Calculated properties

Sb2STe2 (space group P21/m, no. 11) by DFT (PBE) → bulk modulus 12 GPa
TiGeCSi (space group P3m1, no. 156) by MACE-MPA-0 (machine-learned potential) (remark: doubtful: it relaxed to a cell whose proportions differ from the given one's by over 8%) → elastic constant C44 29.97 GPa, ν_VRH 0.373, longitudinal sound speed in the polycrystalline material 5.897 km s⁻¹, transverse wave speed c_T in a polycrystalline solid 2.654 km s⁻¹, θ_D from the mean sound velocity 353.8 K
ferroelectric sodium nitrite (010), 5.4-Å-thick slab by HSE06@PBE → calculated energy gap 4.47 eV [measured: bulk NaNO2 (Imm2): optical gap 3.14 eV (293.15 K, optical absorption edge)]
orthorhombic tantalum nickel selenide, two-dimensional structure, 1 ML by vdW-DF → workfunction 5.05 eV
demicheleite-(Cl) (BiSCl) (space group Pnma), neutral Bi interstitial, 24-atom cell by PBE+D3(BJ) → largest displacement of a host atom 1.377 Å
HfTiSi4 (space group Amm2, no. 38) by r2SCAN meta-GGA → DOS near E_F (about ±0.2 eV) 0.207 states/eV per atom
InGaS3 (space group Cc, no. 9) by DFT (PBEsol) → a 11.54 Å, unit cell dimension b 6.666 Å, lattice parameter c 7.220 Å, density ρ 3.920 g/cc, mean nearest-neighbour distance 2.305 Å, conventional-cell β 121.1 °
gallium phosphide (GaP) (space group R-3m, no. 166), neutral phosphorus vacancy, 28-atom cell, Ga-rich growth conditions by RPBE (remark: doubtful: it includes the strain energy of another functional's geometry) → formation energy E_f 1.59 eV
HZO (HfZrO4) (space group Cmmm, no. 65), neutral oxygen self-interstitial, 24-atom simulation cell by RPBE → calculated widest DOS gap near the Fermi level E_F 3.769 eV, calculated energy gap between occupied and unoccupied states 3.769 eV
Cu2NiSn (space group Ama2), (100) surface, 6.5 Å film by DFT (PBE) → E_surf 1.00 J m-2
Li2GaAlO4 (space group C2/m), (010) surface, 4.3 Å film by r²SCAN+rVV10 → electron affinity (EA) 3.10 eV
TaTi2Si3C6 (space group P3m1, no. 156), nitrogen substituting for carbon (site 5 of 6), x_N = 16.7% by r2SCAN meta-GGA → a 3.185 Å, lattice parameter c 15.98 Å, mean distance between the dopant and its 4 nearest neighbours 1.982 Å, relative change in volume per atom -1.412 %